Computed values

L10 PdZn by DFT-r2SCAN → cell parameter a 2.8838 Å, lattice constant c 3.3491 Å [measured: a = 2.899, c = 3.346 Å (diffraction)]
an adatom of Au on free-standing monolayer 1T-HfS2 by DFT-HSE06 (remark: depends on the cell's size; not checked against measurements) → formation enthalpy of the neutral defect with respect to fcc Au 2.35 eV
hexagonal cadmium selenide (CdSe) (#186), glide on (101̄0) with slip vector 1/3[1̄21̄0], d = 2.51 Å between the atomic planes on either side of the cut by DFT-r2SCAN → slip vector magnitude 4.340 Å
HfO₂:In (6.25 cat%) in the monoclinic P21/c phase with compensating V_O on 1.56% of sites, on a (001) polar-phase template at +2% epitaxial strain, in its own energetically favored orientation, one Hf₃₀In₂O₆₃ quasirandom configuration by r2SCAN+rVV10 (remark: not checked against measurements) → calculated band gap Eg (counting any defect levels) 3.8 eV
amorphous In-Ga-Zn oxide (In:Ga:Zn = 1:1:2), Zn atom (bonded to 5 O; 2.60 Å from the defect) at interstitial H (charge +1; as a hydroxyl; nearest metals Zn at 2.5 Å, Zn at 2.6 Å, Zn at 2.6 Å, Zn at 2.9 Å and Zn at 3.0 Å) by DFT-r2SCAN (remark: such values missed their lab check; a learned potential made the glass; includes a lasting rearrangement of the glass) → ⁶⁷Zn NQCC (C_Q) -27.1 MHz, asymmetry ηQ of the quadrupole coupling tensor 0.56
Pca2_1 ZrO₂:(La,Ga) with 3.12% La and 3.12% Ga on the cation sublattice and 1.56% charge-compensating V_O on the O sublattice, no applied stress, random alloy modelled by one Zr₃₀LaGaO₆₃ SQS, single-domain, axis convention: 1 the longest axis, 3 parallel to P on the fluorite-referenced branch by r2SCAN+rVV10 (remark: not checked against measurements) → piezoelectric charge coefficient (d33) -3.6 pm/V, piezoelectric charge coefficient (d31) -1.7 pm/V, piezoelectric charge coefficient (d32) -4.2 pm/V, piezoelectric charge coefficient (d15) -2.4 pm/V, piezoelectric charge coefficient (d24) 6.9 pm/V, effective piezoelectric coefficient d33,f of a clamped film along c -5.46 pm/V
amorphous TiO₂ (4.1 OH/nm²) after the reaction Ru(dmbd)(CO)₃ → Ru(dmbd)(CO)₂* + CO, reaction Ru(dmbd)(CO)2* + H2 → Ru(dmbd)(CO)(H2)* + CO, slab cell with a surface area of 1.46 nm² by rev-vdW-DF2//r2SCAN+rVV10 (remark: not checked against measurements; one patch of a glass that a learned potential made) → reaction energy to the adsorbed products, relative to the separated reactants 1.35 eV, ΔEr for non-interacting reactants going to non-interacting products 1.46 eV, product desorption energy 0.12 eV
In-Ga-Zn oxide (amorphous, 5:1:6 metal atomic ratio), O atom (neighbours Ga at 1.85 Å (which has 4 O), Zn at 2.03 Å (4 O), In at 2.12 Å (5 O); 3.22 Å from the defect) at an O vacancy (charge 0; the missing O was bonded to 3 In; nearest metals In at 1.3 Å, In at 2.2 Å, In at 3.0 Å, Zn at 3.3 Å and In at 3.3 Å), 1 eV line broadening, absolute energy scale set by the measured peak of ZnO by r2SCAN with half a core hole (remark: such values missed their lab check; a learned potential made the glass; includes a lasting rearrangement of the glass) → O K-edge absorption onset at a cross section of 0.25 Mb 531.68 eV, E_centroid (O K-edge XAS, 528–548 eV) 538.41 eV, photon energy of the 1st of 4 absorption maxima at the oxygen K edge 534.2 eV, O K-edge NEXAFS peak energy (2nd peak out of 4) 537.2 eV, E_peak (O K-edge absorption, peak 3 of 4) 539.1 eV, 4th peak energy in O K-XANES (of 4 peaks) 543.7 eV
(0001) face of beta-Si₃N₄ carrying 6.0 NH₂ sites and 6.0 NH sites per nm², band of the symmetric N-H stretch of weakly hydrogen-bonded NH2 bonded to Si (one mode per cell) at the reacting site after the step N-H* + SiH3(NiPr2) → N-SiH3* + HNiPr2, A_cell = 1.5 nm² by r2SCAN+rVV10 (remark: the product may have lower forms) → average interatomic distance in the bonds that stretch 1.011 Å, axial component of the bond's Cartesian interatomic force constant 41.9 eV/Å², H···N H-bond distance 2.26 Å
am-Ga₂O₃, Ga atom (neighbours O at 1.86, 1.89, 1.89, 1.94 and 2.03 Å; nearest metal Ga at 2.66 Å; 3.52 Å from the defect) at an O vacancy (charge +1; the missing O was bonded to 2 Ga; nearest metals Ga at 1.7 Å, Ga at 1.9 Å, Ga at 3.0 Å, Ga at 3.5 Å and Ga at 3.6 Å) by HSE06 on r2SCAN geometries (remark: not checked against measurements; a learned potential made the glass; this method's Ga and In couplings were 30 to 70% too small in two measured radicals; the isotropic part lacks core polarization; this form is never the stable one in HSE06) → ⁶⁹Ga isotropic HFC constant -10.1 MHz, ⁶⁹Ga principal hyperfine coupling (smallest in magnitude) -9.9 MHz, ⁶⁹Ga hyperfine coupling Ayy (intermediate-magnitude principal value) -10.1 MHz, largest-magnitude principal component of the gallium-69 hyperfine interaction -10.3 MHz
C (Fd-3m), Se on C's site, charge +2, no free-carrier scattering by PBEsol (partly with r2SCAN force constants) + T-matrix and Boltzmann transport (remark: the same calculation in r2SCAN missed its lab check on dopants that give free carriers; from a small supercell, whose images affect the defect strongly) → defect density threshold for 10% suppression of κph at T = 300 K 1.4e+18 per cm³, defect density threshold for 50% suppression of κph at T = 300 K 2.3e+19 per cm³
gas-phase dissociative ionization e⁻ + Htfac → CH3C(O)CHC(CF2)OH⁺ + F + 2 e⁻, parent molecule: trifluoroacetylacetone (enol) by PBE0-D3(BJ)//ωB97X-D3(BJ) → thermochemical onset at 0 K 12.76 eV
bis(hexafluoroacetylacetonato)copper adsorbed on α-cristobalite SiO2(101) with 4.9 single silanols per nm², molecular adsorption, coverage 0.61 nm⁻² by HSE06-D3//r2SCAN+rVV10 (remark: the same calculation in r2SCAN+rVV10 missed its lab check) → energy of adsorption, negative when adsorption is favorable -1.15 eV
clean W(110) surface, reaction MoCl5 → MoCl4* + Cl* at a full inhibitor layer of pyrrole (bound by pyrrole → C4H4N* + ½ H2; 4.7 per nm²), at a gas pressure of 10 Pa, in a 1.48 nm² simulation cell by transition-state theory on rev-vdW-DF2//r2SCAN+rVV10 (remark: not checked against measurements; each molecule is taken to wait as the bound ion; from a constrained structure, not a true saddle; the adsorbed precursor is ionized, so this holds only at about one per cell; the product can fall back, so it assumes a further step that takes 1 s; the top may be a constrained point on the way into the layer; with estimated vibrations) → log10(net TOF / s⁻¹) at 250 °C, without competing reactions -11.4, log10(net TOF / s⁻¹) at 400 °C, without competing reactions -9.2, log10(net TOF / s⁻¹) at 550 °C, without competing reactions -9.6
elementary step SiHI* → SiH* + I* at the Ni/Si-terminated (111) surface of NiSi by harmonic transition-state theory on rev-vdW-DF2 (remark: this method missed its lab check on barriers) → lg(k_fwd/s⁻¹) at 200 °C 9.3, lg(k_fwd/s⁻¹) at 300 °C 9.9, lg(k_fwd/s⁻¹) at 400 °C 10.3, base-10 logarithm of the per-site reverse rate constant in s⁻¹ at 300 °C and unit coverages 1.8
a-HfO₂ (6.7 OH/nm²), tetrakis(dimethylamido)hafnium adsorbed on a full inhibitor layer of 3-hexyne (bound by hexyne + H* → C6H11*; 2.5 per nm²), less one molecule per cell,, slab cell with a surface area of 1.19 nm² by optB88-vdW//r2SCAN+rVV10 (remark: not checked against measurements; one patch of a glass that a learned potential made) → molecular adsorption energy, E(surface + molecule) − E(surface) − E(molecule) -1.31 eV
gas-phase dissociative electron attachment e⁻ + Rh(thd)(CO) → Rh(CO) + thd⁻, thd: 2,2,6,6-tetramethyl-3,5-heptanedionato by PBE0-D3(BJ)//ωB97X-D3(BJ) (remark: not checked against measurements) → thermochemical onset at 0 K 0.74 eV
gas-phase reaction AlI → Al + I by r2SCAN+rVV10//PBE0-D3(BJ) (remark: not checked against measurements) → ΔHr(T = 298 K) 351.9 kJ/mol
Mo(CH3C(CH2)(CH3)N)((CH3)3CN)(N(CH3)2)2 adsorbed on Si-terminated hexagonal MoSi2(10-11) by rev-vdW-DF2 (remark: some starts fell apart, so it may be short-lived) → closest Mo(ads)–Si(surf) contact 2.64 Å, nearest-neighbor distance from adsorbate Mo to surface Mo 2.92 Å, closest C(ads)–Si(surf) contact 1.91 Å, closest H(ads)–Mo(surf) contact 2.00 Å, closest N(ads)–Si(surf) contact 1.79 Å, closest N(ads)–Mo(surf) contact 2.29 Å
cubic nickel monoaluminide (NiAl) (#221), migration of a lattice Ni atom into a neighboring V_Ni site, 2.86 Å hop along (1, 0, 0) in fractional coordinates by DFT-PBEsol (remark: not checked against measurements) → migration barrier 2.67 eV
H-terminated Si(110) except at the reaction site, reaction GeH3Cl(g) → GeH3* + Cl* (dissociative adsorption) at two bonded surface atoms (bare Si and bare Si), lateral cell area of 1.25 nm² by transition-state theory on rev-vdW-DF2//r2SCAN+rVV10 (remark: r2SCAN+rVV10 missed its lab check on barriers) → lg(k/s⁻¹), adsorbed state → TS, at 800 °C 11.9, lg(k/s⁻¹), adsorbed state → TS, at 1000 °C 11.9
dissociative (e,2e) reaction of gas-phase AsO leading to O⁺ and atomic As by CCSD(T)//ωB97X-D3(BJ) (remark: not checked against measurements) → thermochemical onset at 0 K 18.33 eV
monoclinic zirconium oxide, Cl_O–v_O center, charge state +3, at the O site coordinated by 3 Zr at 2.05–2.16 Å by DFT-r2SCAN (remark: such values missed their lab check) → initial-state ΔBE(O 1s) vs. defect-free crystal (single atom at r = 4.2 Å from defect center) 0.74 eV, initial-state ΔBE(O 1s) vs. defect-free crystal (single atom at r = 4.8 Å from defect center) 0.78 eV
elementary step CH₃C(C)O* + * → CH₂C(C)O* + H* on Mo(110) by r2SCAN+rVV10//rev-vdW-DF2 (remark: not checked against measurements) → ΔE of reaction with adsorbates at infinite separation -0.32 eV
InMe3 adsorbed on amorphous Al2O3 with 7.2 OH per nm², coverage 0.90 per nm², intact by r2SCAN+rVV10 (remark: not checked against measurements; one small patch, and a learned potential made the glass; the surface is metastable, as it has a lower form; at best metastable, as a reacted form is lower in r2SCAN+rVV10; a bond of the surface opens) → energy of adsorption, negative when adsorption is favorable -1.33 eV
clean Si(001)-2×1, with one Sn atom in the nearest like top site that isn't bonded to the site, reaction SiH2Cl2(g) → SiHCl2* + H* (dissociative adsorption) at the two atoms of one dimer (bare Si and bare Si), 2.36 nm² cell by HSE06-D3(BJ)//r2SCAN+rVV10 (remark: r2SCAN+rVV10 missed its lab check on barriers) → transition-state energy relative to the adsorbed state 0.31 eV, apparent barrier referenced to separated reactants -0.37 eV, reverse activation energy 2.11 eV, overall energy barrier (largest rise from any state to a later one) 0.31 eV
Mn at the Σ7 (213̄0)[0001] symmetric tilt grain boundary in hcp Ru, replacing Ru, 1.64 solute atoms per nm² by PBEsol + Landauer transport (remark: the same calculation in r2SCAN missed its lab check on pure metals' clean boundaries; what a magnetic solute adds depends strongly on the functional; may not be converged) → specific resistance for spin-up electrons 1.39 fΩ m², AR_↓ 1.36 fΩ m²
thermal ALD of Al3Sc on Al/Sc-terminated Al3Sc(111) from Sc(acac)3, then Al(CH3)3, then H2, doses: 10 Pa for 2 s then 100 Pa for 10 s then 100 Pa for 10 s, with 5 s purges, acac: acetylacetonate by a mean-field microkinetic model on optB88-vdW//rev-vdW-DF2 (worse than guessing on published processes) (remark: this model missed its lab check; the model has no sink for the precursor's carbon, so any that stays limits growth; saturation is unsure, as dense layers rebuild the surface; no growth of Al3Sc, with solid C favoured; that may be false, as this functional puts deposition too far uphill) → net Al gain per ALD cycle at a substrate temperature of 200 °C 0.00 atoms/nm², net Sc gain per ALD cycle at a substrate temperature of 200 °C 0.00 atoms/nm²
gas-phase EI fragmentation pathway SiH(SiH₃)₂ + e⁻ → [SiH₃SiH]⁺ + SiH₃ + 2e⁻ by CCSD(T)//ωB97X-D3(BJ) (remark: not checked against measurements) → thermochemical onset at 0 K 10.84 eV
N at the coincidence interface of Cu(111) with Ta-terminated WC-type TaN(0001), one solute atom per 0.66 nm², matched at 4:3 surface cells, rotated by 30°, TaN strained by -0.6% and -0.6% by DFT-r2SCAN (remark: this method missed its lab check; an idealized interface, with no sites tried inside the TaN; the host has moments that may be an artifact; the conductor would break within itself first) → Δ(2γ_int) per solute atom in the Rice-Wang model, solute on the TaN fracture surface (negative = embrittling) -2.02 eV, segregation-induced change in W_sep per unit area (solute staying on the TaN fracture surface) -0.49 J m-2
cubic BAs (F-43m), Ge on As's site, charge -1 by DFT-r2SCAN → Ge displacement from the ideal lattice site 0.00 Å
a single Ru adatom on Cu(100) with Ru in a quarter of its top layer by DFT-PBEsol (remark: the added element's arrangement is assumed) → energy change when the adatom swaps with a surface atom -0.910 eV